{"formula": "cubic LaGa2", "sg": "Fd-3m", "expt.": "LaGa2 (P6/mmm): band gap 0 eV (a metal, no gap)", "xc": "hybrid DFT (HSE06)", "computed band gap [eV]": 0.0}
{"formula": "tetragonal Ca3AsBrCl2", "sg": "P4/mmm", "xc": "DD-r2SCANH", "computed band gap [eV]": 3.4}
{"formula": "trigonal In4NAs2Sb", "sg": "P3m1", "xc": "hybrid DFT (HSE06)", "computed band gap [eV]": 0.0}
{"formula": "rhombohedral ordered Cd0.4Zn0.6O", "sg": "R3m", "expt.": "Cd0.4Zn0.6O (alloy, wurtzite, P63mc): optical gap 2.95 eV (direct, electrodeposited polycrystalline film, optical transmission)", "xc": "HSEsol", "computed band gap [eV]": 1.4}
{"formula": "hexagonal HfSTe", "sg": "P63mc", "xc": "hybrid DFT (HSE06)", "remark": "doubtful", "computed band gap [eV]": 0.3}
{"formula": "Ag2Te2Se", "sg": "C2/m", "xc": "HISS", "computed band gap [eV]": 0.0}
{"formula": "MnP-type platinum monogermanide", "sg": "Pnma", "case": "biaxially strained by -0.75% in the (100) plane", "expt.": "unstrained PtGe (Pnma): band gap 0 eV (a metal, no gap)", "xc": "HSE12s+SOC", "computed band gap [eV]": 0.0}
{"formula": "tetragonal AlB3N4", "sg": "P-4m2", "case": "pressure: 6 GPa", "xc": "DFT (LDA)", "computed band gap [eV]": 3.3}
{"formula": "K2NaZnF6", "sg": "I4/m", "xc": "hybrid DFT (HSE06)", "computed band gap [eV]": 0.0}
{"formula": "monoclinic AgCuBi2S2Te2", "sg": "C2", "xc": "hybrid DFT (HSE06)", "computed band gap [eV]": 0.8}
{"formula": "Si6CSn2Ge3", "sg": "C2", "xc": "optB86b-vdW", "computed band gap [eV]": 0.0}
{"formula": "alpha-arsenic", "case": "-3% axial strain in the [11-20] direction", "expt.": "unstrained As (amorphous): band gap 1.18 eV (300 K)", "xc": "DFT (LDA)", "computed band gap [eV]": 0.0}
{"formula": "hexagonal Ta3C2P", "sg": "P63/mmc", "case": "keeping the Zr3C2P lattice", "xc": "hybrid DFT (HSE06)", "computed band gap [eV]": 0.0}
{"formula": "cubic SrBrCl", "sg": "F-43m", "xc": "DFT (r2SCAN)", "computed band gap [eV]": 5.4}
{"formula": "monoclinic Ga2AlP2Sb", "sg": "Cm", "xc": "hybrid DFT (HSE06)", "computed band gap [eV]": 1.5}
{"formula": "Mg4AuTl", "sg": "I422", "xc": "HLE17", "computed band gap [eV]": 0.0}
{"formula": "Cd4Zn3S6Se", "sg": "R3m", "case": "at 2 GPa", "xc": "hybrid DFT (HSE06)", "computed band gap [eV]": 1.8}
{"formula": "L12 Pt3Ag", "sg": "Pm-3m", "case": "+1.6% uniaxial strain along [001]", "xc": "hybrid DFT (HSE06)", "computed band gap [eV]": 0.0}
{"formula": "TiPdNiGa", "sg": "F-43m", "xc": "BLYP", "computed band gap [eV]": 0.0}
{"formula": "stannite Cu2HgGeTe4", "sg": "I-42m", "case": "keeping the Cu2HgSnTe4 lattice", "xc": "r2SCAN+SOC", "computed band gap [eV]": 0.0}
{"formula": "tetragonal Ba2IrAuN", "sg": "P4/mmm", "xc": "WC", "computed band gap [eV]": 0.0}
{"formula": "cubic AuAgSn", "sg": "F-43m", "xc": "hybrid DFT (HSE06)", "computed band gap [eV]": 0.0}
{"formula": "rutile germanium(IV) oxide", "sg": "P42/mnm", "case": "+1.5% shear, axes [001] and [100]", "expt.": "unstrained GeO2 (rutile, P42/mnm): band gap 4.68 eV", "xc": "DD-r2SCANH", "computed band gap [eV]": 4.7}
{"formula": "tetragonal AgMg2AlSe4", "sg": "I-42m", "xc": "DFT-PBEsol", "computed band gap [eV]": 1.7}
{"formula": "YScIn2N4", "sg": "R-3m", "case": "+1.6% uniaxial strain along [0001]", "xc": "TASK", "computed band gap [eV]": 2.9}
{"formula": "hexagonal TiSiC2", "sg": "P63mc", "case": "keeping the HfSiC2 lattice", "xc": "hybrid DFT (HSE06)", "computed band gap [eV]": 1.8}
{"formula": "IrB", "sg": "P4/nmm", "xc": "rSCAN", "computed band gap [eV]": 0.0}
{"formula": "Cs3VO4", "sg": "I-42m", "xc": "r2SCANh", "computed band gap [eV]": 4.4}
{"formula": "SrO2", "sg": "Pna21", "case": "on the lattice of CaO2", "xc": "CAM-B3LYP", "computed band gap [eV]": 9.3}
{"formula": "triclinic Sn2Ge2Te5Se3", "sg": "P1", "xc": "hybrid DFT (HSE06)", "computed band gap [eV]": 0.3}
{"formula": "Be5STe4", "sg": "R3m", "xc": "HSEsol", "computed band gap [eV]": 2.3}
{"formula": "tetragonal ZrPd6In", "sg": "P4/mmm", "xc": "hybrid DFT (HSE06)", "computed band gap [eV]": 0.0}